DFT results

Mo$_{3}$VTa$_{2}$ (P4/mmm) was studied in HSE06 hybrid DFT, where its calculated band gap equals 0.00 eV.

Within DFT (PBEsol), ordered In0.2Ga0.2Al0.6As (Imm2) (on the lattice of InGaAl3P5) is found to have a calculated band gap of 1.10 eV.

Within DFT-LDA, CuSeO$_{3}$ (P$\bar{1}$) (at a pressure of 8 GPa) (remark: not the ground state) is found to have a calculated band gap of 0.00 eV. Measurements on CuSeO3 (phase not stated) at ambient pressure find a band gap of 3.9 eV.

Within r2SCAN meta-GGA, Al$_{3}$AgTi$_{4}$ (I4/mmm) (fixed Sc$_{4}$AgAl$_{3}$ cell) is found to have a calculated band gap of 0.00 eV.

Within HSE06 hybrid DFT, ZnHg$_{4}$SeTe$_{4}$ (R3m) is found to have a calculated band gap of 0.00 eV.

InNbO4 (I41md) was studied in revPBE0, where its calculated band gap equals 4.55 eV.

Within rVV10, Ga$_{2}$In$_{2}$Se$_{3}$Te (R3m) is found to have a calculated band gap of 0.18 eV.

WP$_{2}$ (C2/m) (biaxially strained by +1.5% in the (100) plane) was studied in r2SCAN meta-GGA, where its calculated band gap equals 0.00 eV. Experimentally, unstrained WP2 (Cmc21) has a band gap of 0 eV (a metal, no gap).

Within HSE06 hybrid DFT, HfTiC (Pmn21) is found to have a calculated band gap of 0.00 eV.

Within r2SCANh, KCsGeCl$_{6}$ (F$\bar{4}$3m) is found to have a calculated band gap of 3.37 eV.

Within GW (G₀W₀@HSE06), SnSi7 (Cm) (+0.8% biaxial strain in the (001) plane) is found to have a calculated band gap of 0.92 eV.

TiZnSb (P4/nmm) was studied in HSE06 hybrid DFT, where its calculated band gap equals 0.00 eV.

Within optB86b-vdW, CsIrS2 (P-3m1) is found to have a calculated band gap of 1.21 eV.

Ru$_{2}$Mo$_{2}$CN (Imm2) was studied in HSE06 hybrid DFT, where its calculated band gap equals 0.00 eV.

Within HSE12, HfW2SiC4 (P3m1) is found to have a calculated band gap of 0.00 eV.

Within PBEsol+SOC, NiRh$_{2}$Sb (I4/mmm) is found to have a calculated band gap of 0.00 eV.

Ga$_{5}$In$_{2}$Sb$_{7}$ (R3m) was studied in HSE06 hybrid DFT, where its calculated band gap equals 0.27 eV.

CsC$_{8}$ (P6/mmm) was studied in r2SCAN meta-GGA, where its calculated band gap equals 0.00 eV. Measurements on CsC8 (phase not stated) find a band gap of 0 eV (a metal, no gap).

V$_{3}$S$_{2}$ (I4/mmm) (fixed Ta$_{3}$S$_{2}$ cell) was studied in HSE06 hybrid DFT, where its calculated band gap equals 0.00 eV.

Sn$_{2}$HgBeAs$_{4}$ (I$\bar{4}$2m) was studied in HSE06 hybrid DFT, where its calculated band gap equals 0.44 eV.

TaTlBa$_{2}$O$_{6}$ (Fm$\bar{3}$m) (+1.6% strain applied along the [001] axis) was studied in HSE06 hybrid DFT, where its calculated band gap equals 3.94 eV.

ZnHg$_{3}$MgTe$_{5}$ (R3m) (at a pressure of 3 GPa) was studied in HSE06 hybrid DFT, where its calculated band gap equals 0.76 eV.

Within HSE06 hybrid DFT, Sn$_{2}$NbZrSb$_{2}$ (P4mm) (fixed ZrNbGe$_{2}$Sb$_{2}$ cell) is found to have a calculated band gap of 0.00 eV.

Within HSE12s, Zr2CuB2 (Cmmm) (on the lattice of Ti2CuB2) is found to have a calculated band gap of 0.00 eV.